formula; symmetry; case; method; volume [Å3/atom]; lab value
lanthanum tantalum boride LaTa3B2; P6/mmm, No. 191; -; r2SCAN+rVV10; 17; -
Cs2GeI4; I4/mmm, No. 139; -; optB86b-vdW; 46; -
rubidium gadolinium oxide Rb5GdO4; I-4m2, No. 119; -; r2SCAN; 27; -
Hg4OF6; P-43m, No. 215; -; r2SCAN; 16; Hg4OF6 (P63mc): volume = 14.19 Å³/atom (diffraction)
potassium copper rhodium chloride K2CuRhCl6; R-3, No. 148; -; rev-vdW-DF2; 22; -
mercury palladium chloride Hg2PdCl7; P-1, No. 2; -; r2SCAN+rVV10; 25; -
anhydrous sodium thiosulfate; Pnma, No. 62; -; r2SCAN; 16; Na2S2O3 (P21/c): volume = 15.81 Å³/atom (diffraction)
intermetallic NdNiSn2; Cmcm, No. 63; -; r2SCAN; 23; -
Na3TaBr2F6; P-1; -; r2SCAN+rVV10; 19; -
Ni24Si8C; P4/mmm; no spin; r2SCAN; 10; -
CsNi5SnSe2; P4/mmm; -; PBE; 18; -
SrPd3H; Pm-3m; -; r2SCAN+rVV10; 15; -